First-principles data

According to PBEsol, GeSiC (P3m1, no. 156) (pressure: 6 GPa) has a N(E) within ~0.2 eV of E_F of 0.215 states/eV per atom, a Drude plasma energy ħω_p averaged over directions of 5.163 eV, an ab-plane unscreened plasma frequency of 5.377 eV, a bare c-axis plasma frequency ω_p,c of 4.705 eV, a ρ_0λ averaged over transport directions of 15.38 10⁻¹⁶ Ω m² and a (ρλ)_ab of 14.68 10⁻¹⁶ Ω m².
At the PBEsol level, Hg2PdCu3 (P-3m1) shows a N(E) within ~0.2 eV of E_F of 0.326 states/eV per atom.
According to MS1, Pd₂Si (P4/nmm, no. 129) has a N(E) within ~0.2 eV of E_F of 0.125 states/eV per atom and an E − E(P6̄2m) of 77.08 meV/atom.
Experiment gives FeAl (Pm-3m) an ordered moment of 0 μB (for Fe). At the r²SCAN level, FeAl (Cmcm, no. 63) shows a N(E) within ~0.2 eV of E_F of 0.432 states/eV per atom, an average Fermi velocity of 4.933 10⁵ m/s, a degree of spin polarisation around E_F of -29.59 % and a highest spin magnetic moment among all atomic sites of 2.369 Bohr magnetons.
According to HSE06, MgSn3 (I4/mmm) (remark: doubtful) has a N(E) within ~0.2 eV of E_F of 0.458 states/eV per atom and an average Fermi velocity of 10.86 10⁵ m/s.
At the PBEsol level, YScCTe (P6̄m2, no. 187) (in the YScCSe lattice) shows a N(E) within ~0.2 eV of E_F of 0.204 states/eV per atom.
According to r²SCAN, La₂HfZrGe₂ (Immm, no. 71) has a N(E) within ~0.2 eV of E_F of 1.243 states/eV per atom.
According to rev-vdW-DF2, SrRhSn (P4/nmm) (+3% uniaxial strain along [110]) has a N(E) within ~0.2 eV of E_F of 0.834 states/eV per atom, an energy relative to the unstrained structure of 5.659 meV/atom and a uniaxial stress σ (positive in tension) of 1.561 GPa.